Simulation summary

## RbK2P (space group Fm-3m)
r²SCAN+rVV10 results
volume: 31.0 Å³/atom

## monoclinic Ac2Ta2O7Cl2 (space group C2/m, #12)
r2SCAN results
hole mass (along b): 1.1 m_e
hole mass (at 11° from [10−1]): 39 m_e

## triclinic Cu3Mn2F12·12H2O (space group P-1, #2)
r²SCAN+U results
energy above hull: 0.0 meV/atom
density: 2.73 g/cm³

## hexagonal CaNi3Zn2 (space group P6/mmm, #191)
r2SCAN results
nearest neighbours (Ni–Zn): 2.43 Å
nearest neighbours (Ca–Zn): 2.95 Å

## orthorhombic Eu5In2Sb6 (space group Pbam, #55)
r²SCAN+rVV10 results
states at the Fermi level per eV per atom of its element (Eu 5d): 0.11
states at the Fermi level per eV per atom of its element (Eu 4f): 0.35
states at the Fermi level per eV per atom of its element (In 5s): 0.019
states at the Fermi level per eV per atom of its element (In 5p): 0.037
states at the Fermi level per eV per atom of its element (Sb 5s): 0.009
states at the Fermi level per eV per atom of its element (Sb 5p): 0.096

## ZrPdZn (space group Immm)
r2SCAN results
mean Bader basin volume (Zr): 14.7 Å³
mean Bader basin volume (Pd): 20.3 Å³
mean Bader basin volume (Zn): 14.9 Å³

## orthorhombic CrFeAs2 (space group Pnnm, #58)
r2SCAN results
nearest neighbours (Fe–As): 2.50 Å
nearest neighbours (Cr–As): 2.52 Å

## wurtzite-stannite CZGS (space group Pmn21, #31)
r2SCAN results
electron density of states mass: 0.20 m_e
effective density of conduction states at 300 K: 2.3e+18 per cm³
distance to the next conduction band: 0.37 eV
hole mass: 0.89 m_e
hole density of states mass: 1.1 m_e
effective density of valence states at 300 K: 3.1e+19 per cm³

## monoclinic Sr2RuGa2 (space group C2/m, #12)
r2SCAN results
electrons per atom (filled shells, Ru 4d): 7.7
band centre from the Fermi level (filled shells, Ru 4d): -1.72 eV
electrons per atom (filled shells, Ga 4s): 1.4
band centre from the Fermi level (filled shells, Ga 4s): -6.11 eV
electrons per atom (filled shells, Ga 4p): 2.5
band centre from the Fermi level (filled shells, Ga 4p): -1.79 eV

## monoclinic KNa3Zr2Se6 (space group C2/m, #12)
r²SCAN+rVV10 shifted to the HSE06 gap results
refractive index at long wavelengths: 2.56
electronic permittivity: 6.53
refractive index at 589 nm: 2.91
birefringence at long wavelengths: 0.139
birefringence at 589 nm: 0.248
onset of direct absorption at 1 per μm: 2.55 eV

## tetragonal Ti5RuIr4 (space group P4/mmm, #123)
r2SCAN results
electrons per atom (filled shells, Ti 3d): 2.8
band centre from the Fermi level (filled shells, Ti 3d): -3.19 eV
electrons per atom (filled shells, Ru 4d): 7.4
band centre from the Fermi level (filled shells, Ru 4d): -3.29 eV
electrons per atom (filled shells, Ir 5d): 8.0
band centre from the Fermi level (filled shells, Ir 5d): -3.95 eV

## orthorhombic WMoRuPt (space group Pmmm, #47)
r2SCAN results
remark: metallic, and in good metals electrons carry most of the heat
electronic thermal conductivity by Wiedemann Franz at 300 K: 59 W/(m K)
bulk over shear modulus: 1.83
longitudinal sound speed: 5.82 km/s
transverse sound speed: 3.27 km/s
mean sound speed: 3.64 km/s
Debye temperature: 440 K
minimum lattice thermal conductivity: 1.1 W/(m K)

## cubic IrAgZn2 (space group Fm-3m, #225)
r2SCAN results
reflectance (450 nm): 53 %
reflectance (550 nm): 63 %
reflectance (633 nm): 65 %
reflectance (650 nm): 64 %

## monoclinic Pt3RhTe8 (space group C2/m, #12)
r²SCAN+rVV10 results
states at the Fermi level per eV per atom of its element (Pt 5d): 0.088
states at the Fermi level per eV per atom of its element (Rh 4d): 0.12
states at the Fermi level per eV per atom of its element (Te 5s): 0.011
states at the Fermi level per eV per atom of its element (Te 5p): 0.20

## rhombohedral CsSbO3 (space group R-3, #148)
r²SCAN+rVV10 results
mean Bader charge (Cs): 0.87 e
mean Bader charge (Sb): 3.00 e
mean Bader charge (O): -1.29 e

## Ni2Sn2Sb (space group P21/m)
r2SCAN results
resistivity times mean free path along worst axis: 21.0 ×10⁻¹⁶ Ω m²

## hexagonal Ti6Al2Ge (space group P-62m, #189)
r2SCAN results
mean Bader basin volume (Ti): 13.5 Å³
mean Bader basin volume (Al): 23.2 Å³
mean Bader basin volume (Ge): 23.3 Å³

## trigonal Cs3SrAs2O6 (space group P-3m1, #164)
r2SCAN results
mean Bader basin volume (Cs): 35.6 Å³
mean Bader basin volume (Sr): 17.0 Å³
mean Bader basin volume (As): 21.9 Å³
mean Bader basin volume (O): 16.9 Å³

## Ca8PtZn2 (space group C2/m)
r2SCAN results
reflectance (450 nm): 53 %
reflectance (550 nm): 59 %
reflectance (633 nm): 62 %
reflectance (650 nm): 63 %

## tetragonal Zr2MnPd (space group P4/mmm, #123)
r2SCAN results
absorption of a small sphere in water (400 to 700 nm): 19 μm²/μm³
absorption of a small sphere in water (700 to 1350 nm): 5.2 μm²/μm³

## tetragonal La2Sc2CSb2 (space group I4/mmm, #139)
r2SCAN results
magnetic moment: 0.17 μB/atom

## tetragonal Sr2Cu2CoO2Se2 (space group I4/mmm, #139)
r2SCAN results
log moment slope with log volume: 0.06
hydrostatic bulk modulus: 77.6 GPa

## tetragonal LaY2Sb2 (space group P4/mbm, #127)
r²SCAN+rVV10 results
magnetic moment: 0.00 μB/atom

## monoclinic Ca3Hf2TiAs6 (space group C2/m, #12)
HSE06 results
calculated band gap: 0.00 eV

## Cs3CoI5 (space group Pnma)
r²SCAN+U+rVV10 results
electron mass (along b): 18 m_e

## rhombohedral MnPt2Al4 (space group R-3m, #166)
r2SCAN results
nearest neighbours (Pt–Al): 2.52 Å
nearest neighbours (Mn–Al): 2.67 Å

## hexagonal EuAuAs (space group P63/mmc, #194)
r2SCAN results
magnetisation: 1.15 T
spin polarisation at Fermi level: 84 %
experiment: saturation moment per atom 2.273 μB (in a saturating field, in the basal plane, 2 K, vibrating sample magnetometry)

## CuCoAs2O7 (space group P1)
r²SCAN+U results
elastic constant (C44): 48.0 GPa
elastic constant (C55): 47.6 GPa
elastic constant (C66): 63.3 GPa
elastic constant (C14): -4.0 GPa
elastic constant (C15): -5.3 GPa
elastic constant (C16): 16.9 GPa

## trigonal CsRbB2Br8 (space group P-3, #147)
r²SCAN+rVV10 results
quadrupole coupling size (Rb): 3.66 MHz
highest NQR line (Rb): 1.83 MHz
field gradient Vzz (B): -0.118 ×10²¹ V/m²
field gradient's asymmetry (B): 0.00
quadrupole coupling size (B): 0.116 MHz
highest NQR line (B): 0.058 MHz

## tetragonal PbFe2F8 (space group I-42m, #121)
r²SCAN+U results
electron mass (in the ab plane): 43 m_e

## Fe4(PO4)3(OH)3 (space group C2/c)
r²SCAN+U results
gap slope with pressure: 14.2 meV/GPa
calculated gap slope with log volume: -1.20 eV
calculated least direct gap slope with log volume: -1.43 eV
log moment slope with log volume: 0.04
hydrostatic bulk modulus: 84.7 GPa

## monoclinic MnCu2Au6 (space group C2/m, #12)
r2SCAN results
volume: 16.1 Å³/atom